| Compound | Symmetry | System | Method | Remark | Electron affinity [eV] | experimental value |
|---|---|---|---|---|---|---|
| delafossite CuLaO2(11-20) surface | R-3m | 9.5 Å film | PBE | - | 1.51 | - |
| MnPtS4 | - | sheet | PBE | - | 5.49 | - |
| Sc2InN3 | C2/m | (100) surface, 9.5 Å film | PBE | - | 3.71 | - |
| ordered W0.5Mo0.5O3 | Pm | 2D slab, 1 layer | r2SCAN | doubtful | 7.61 | - |
| alpha-molybdenum ditelluride | - | 2D slab, 2 layers | LDA | - | 4.14 | MoTe2 (P63/mmc): electron affinity 4.14 eV (film, 5.6 nm, UPS valence edge combined with the Tauc gap) |
| Bi3SbTe6 | Cm | 2D slab, 2 layers | PBEsol+D3(BJ) | doubtful | 4.42 | - |
| NbLaBa2O6(010) surface | C2/m | 6.1 Å film | WC | - | 1.58 | - |
| WMo2S6 | - | sheet | rev-vdW-DF2 | - | 4.29 | - |
| ordered Sn0.25Si0.25Ge0.5(11-20) surface | R3m | 6.2 Å film, hydrogen-capped | PBE | - | 3.39 | - |
| BaSrNF | R3m | (11-20) surface, 3.8 Å film | PBE+D4 | - | 1.50 | - |
| Ga3TeSe2 | - | 2D slab | PBEsol | - | 4.12 | - |
| NaNCO | R3m | (11-20) surface, 6.9 Å film | r2SCAN+rVV10 | - | 1.37 | - |
| ordered Mg0.8Zn0.2O(001) surface | Immm | 14.9 Å film | PBEsol | - | 2.78 | - |
| B2NP | - | (11-20) film, about 7 Å thick (on the ordered crystal's own axes), with As for the outermost P | HSE06@PBE | - | 4.11 | - |
| Ta2GaBiSe8 | P2 | 2D slab, 2 layers | PBE | - | 4.81 | - |
| Sn3SSe5 | - | sheet | HSE06@PBE | doubtful | 5.05 | - |
| ordered Cs0.5Rb0.5O(100) surface | Imm2 | 8.4 Å film | HSE06@PBE | - | 0.82 | - |
| Sn3ZnO4 | Pmm2 | sheet, 2 layers | PBEsol | doubtful | 3.63 | - |
| BiSbSe3 | Pnma | (100) surface, 11.6 Å film | HSE06@PBE | - | 4.08 | - |
| MoSSe | P-3m1 | 2D slab, 3 layers | LDA | doubtful | 4.83 | - |
| NbTaO5(010) surface | P2_1/m | 9.6 Å film | HSE06@PBE | - | 3.29 | - |
| wurtzite zinc oxide(10-10) surface | P6_3mc | 8.5 Å film | r2SCAN | - | 4.47 | electron affinity 4.6 eV (single crystal, (10-10) face, sputtered and annealed, extrapolated to time zero after annealing, ARUPS) |
| ZrTiO4 | P21/m | (010) surface, 7.7 Å film | PBEsol | - | 3.64 | - |
| AlBN2(010) surface | Cm | 6.8 Å film | LDA | - | 2.92 | - |
| SnCdNa2S4(001) surface | I-42m | 9.9 Å film | HSE06@PBE | - | 5.51 | - |
| MgZnO2 | R-3m | (11-20) surface, 6.1 Å film | PBE0@PBE | - | 3.24 | - |
| ordered AlP0.5As0.5(11-20) surface | R3m | 6.0 Å film | PBE | - | 5.08 | - |
| ZrS2 | P21/c | (001) surface, 12.4 Å film | HSE06@PBE | - | 3.91 | - |
| rock-salt NaF | Fm-3m | (001) surface, 11.4 Å film | PBE | - | 1.00 | - |
| Al2GeSiO7 | Cm | (010) surface, 3.9 Å film | PBE0@PBE | doubtful: the cell's symmetry or starting geometry may have kept it from a lower structure | 3.69 | - |
| HfO2 (hafnium oxide) | P2_12_12 | (010) surface, 7.7 Å film | HSE06@PBE | - | 1.54 | HfO2 (phase not stated): electron affinity 2.7 eV |
| Pd2TeSe2S | - | sheet | HSE06 | doubtful: the step to a band edge, which was taken from another method's bands, may not hold here | 3.86 | - |